First-principles data

At the PBEsol level, the (010) surface of Cs2TlSb (space group P21/m) (4.7 Å film) shows a conduction band minimum below the vacuum level of 1.77 eV.
According to PBEsol, Na6CdGe2 (space group C2/m) has an E_form of -0.09 eV atom⁻¹.
At the HISS level, the (100) surface of Nb3MoCN2 (space group Immm) (6.5 Å film) shows a workfunction of 3.25 eV.
According to HSE06, the Hf2S (11-20) surface (space group P-3m1) (8.5 Å thick film) (remark: doubtful: it includes the strain energy of another functional's geometry) has a surface energy per unit area of 1.88 J/m2.
At the PBEsol level, the neutral point defect V(C) (site 4 of 7) in Sn2Si6C7Ge (space group Cm) (32-atom cell, μi = μi(pure element)) shows a formation enthalpy of 0.80 eV.
At the LDA level, a neutral Cu vacancy in Cu3Al (space group P63/mmc) (24-atom cell) (remark: doubtful) shows a density of states within about 0.4 eV of the Fermi energy of 0.315 states/eV per atom.
According to r²SCAN+SOC, BaMgAuAg (space group R3m) has a density of states within about 0.4 eV of the Fermi energy of 0.466 states/eV per atom.
According to LDA, K4Li2AlGaP4 (space group I222) (remark: doubtful) has a harmonic mean of the directional hole effective masses of 0.957 m_0.
According to r²SCAN+SOC, the neutral point defect V(Mo) in Mo3Cr (space group Pm-3n) (simulation box of 32 atoms) has a density of states within about 0.4 eV of the Fermi energy of 0.749 states/eV per atom.
At the TM level, La2Ru2Ga (space group C2/c) shows an E_form of -0.35 eV atom⁻¹.
At the N12 level, the point defect Tc(Ru) (site 1 of 3) in high-temperature Ru2Ge3 (1 out of 16) (remark: doubtful: it includes the strain energy of another functional's geometry) shows a substitution energy of 0.86 eV.
According to r2SCAN, Ru4FeGa5 (space group P4/mmm) has a total magnetic moment per atom of 0.23 μB per atom.
At the PET-OMat-S (machine-learned potential) level, TiZnBi (space group I4/mmm) shows an average volume per atom of 21.1 Å³ per atom.
At the PBEsol level, a (010) film of Y3FeAg (about 8 Å thick (on the ordered crystal's own axes), with Au for the outermost Ag) shows a total magnetic moment per atom of 0.04 μB per atom.
At the HSE06 level, the (11-20) surface of SrMgGa4 (space group P-6m2) (6.6 Å film) shows a density of states within about 0.2 eV of the Fermi energy of 0.395 states/eV per atom.
According to HSE06, β-TaNO has a computed widest DOS gap near the Fermi level EF of 3.163 eV and a computed HOMO-LUMO gap of 3.163 eV. Experimentally, it has an optical gap of 2.4 eV (at an unstated temperature, by diffuse reflectance).
At the SevenNet-0 (machine-learned potential) level, the neutral point defect V(Te) in Th3P4-type La3Te4 (Te-rich limit, 28-atom supercell) shows a formation enthalpy of 2.40 eV.
At the PET-OMat-S (machine-learned potential) level, Zr4Zn2S (space group C2/m) shows a frequency of the lowest Γ-point optical mode (negative values denote imaginary frequencies) of 101.5 cm^-1.
At the r2SCAN level, Zr7ScPb8 (space group Cm) shows a mass density of 9.857 g/cc, an average nearest-neighbor distance ⟨dNN⟩ of 2.960 Å, a unit-cell parameter a of 11.63 Å, a unit-cell edge length b of 8.822 Å, a c lattice constant of 7.689 Å and an interaxial angle β in the conventional cell of 90.24 deg.
At the HSE06 level, HfNi3 (space group Pmmn) shows a density of states within about 0.4 eV of the Fermi energy of 0.310 states/eV per atom.
At the HSE06 level, the point defect Ge(Si) (5-fold site) in La2AuCu4Si3 (space group C222) (1 out of 9) shows a density of states within about 0.4 eV of the Fermi energy of 0.318 states/eV per atom.
At the BEEF-vdW level, a neutral Pt-on-Ag antisite in Zr4PtAg (space group P4/mmm) (24-atom cell) shows a density of states within about 0.4 eV of the Fermi energy of 0.688 states/eV per atom.
According to PBEsol, the UOS (100) surface (space group P4/nmm) (5.6 Å thick film) has a largest single-site spin moment (m_max) of 1.816 μ_B.
At the r2SCAN level, the Rh2O3(II)-type Fe2O3 (100) surface (3.4 Å thick film) shows a surface energy per unit area of 1.03 J/m2. In experiments on Fe2O3 (R-3c), the mean surface energy is 1.357 J/m².
According to HSE06, the (100) surface of Fe4Pt4Ni (space group I4/mmm) (8.1 Å film) has a workfunction of 4.48 eV.
At the r2SCAN level, CsKTi2O12I2 (space group C2) shows a mass density of 3.965 g/cc, an average nearest-neighbor distance ⟨dNN⟩ of 2.006 Å, a unit-cell parameter a of 13.81 Å, a unit-cell edge length b of 8.978 Å, a c lattice constant of 5.182 Å and an interaxial angle β in the conventional cell of 111.6 deg.
At the PBEsol level, Ni substituting for Si in Hf2ZnSi (space group P-1) (1 in 8) shows a density of states within about 0.4 eV of the Fermi energy of 0.675 states/eV per atom.
At the OFR2 level, Ge substituting for Al (site 3 of 4) in GaAl4P2As3 (space group Cm) (1 in 12) (remark: doubtful: it includes the strain energy of another functional's geometry) shows a substitution energy of 2.06 eV.
At the r2SCAN level, YZn2Ga (space group P63/mmc) shows a density of states within about 0.2 eV of the Fermi energy of 0.163 states/eV per atom.
At the HSE06+D3(BJ) level, a neutral S-on-Sn antisite (site 3 of 4) in SnSSe (space group P3m1) (36-atom cell) shows a computed widest DOS gap near the Fermi level EF of 1.366 eV and a computed HOMO-LUMO gap of 1.366 eV. Experimentally, SnSSe (alloy, P-3m1) has a band gap of 1.59 eV (nanostructure, diffuse reflectance).
At the PBEsol level, the point defect Bi(Sb) in La3Au3Sb4 (space group I-43d) (1 out of 16) shows a substitution energy of 0.34 eV.
At the PBEsol level, the Ba3SiI2 (010) surface (space group Fddd) (10.4 Å thick film) shows a conduction band minimum below the vacuum level of 2.39 eV.